First-principles data

Within BEEF-vdW, pyrite-type RhSe2 is found to have a computed E_g of 0.00 eV. Experimentally, RhSe2 (IrSe2 structure, Pnma) has an optical gap of 0.6 eV (polycrystal, n-type).
Within AM05, tetragonal CsO2 [I4/mmm, #139] is found to have a computed E_g of 0.00 eV.
Within CAM-B3LYP, KAsSe2 [Cc, #9] (geometry: r2SCAN-rVV10) is found to have a computed E_g of 4.89 eV.
Within HSE06+D3, cubic AlN [F-43m, #216] is found to have a computed E_g of 4.58 eV. Experimentally, AlN (F-43m) has a band gap of 5.4 eV (zincblende, 0 K).
RuGa2 [Fddd] was studied in PBE+D3, where its computed E_g equals 0.13 eV. When it is measured, the band gap is 0.42 eV.
scheelite-type NaIO4 [I4_1/a, #88] was studied in PBE0, where its computed E_g equals 4.85 eV.
Within LC-ωPBE, Cs2TeI6 [Fm-3m, #225] (geometry: r2SCAN-rVV10) is found to have a computed E_g of 5.40 eV. When Cs2TeI6 (Fm-3m) is measured, the band gap is 1.5 eV (powder, 300 K, UV-vis absorption).
Within HSEsol, joegoldsteinite (MnCr2S4) is found to have a computed E_g of 1.89 eV.
Within HSE06+D3, marcasite-type RuSb2 is found to have a computed E_g of 0.48 eV. Experiment gives it a band gap of 0.29 eV (marcasite, single crystal, electrical resistivity).
Within r2SCAN0, EuGa2Se4 [Fddd] (on the r2SCAN+rVV10 structure) is found to have a computed E_g of 3.11 eV.
Within PBE+D3, MoI2 [Cmce, #64] is found to have a computed E_g of 1.64 eV.
Within HSE06+D3, 2-MnP4 [P-1] is found to have a computed E_g of 1.63 eV. In experiments on MnP4 (monoclinic 8-layer (8L), C2/c), the band gap is 0.28 eV (single crystal, thermal gap, twice the resistivity activation energy, resistivity vs temperature).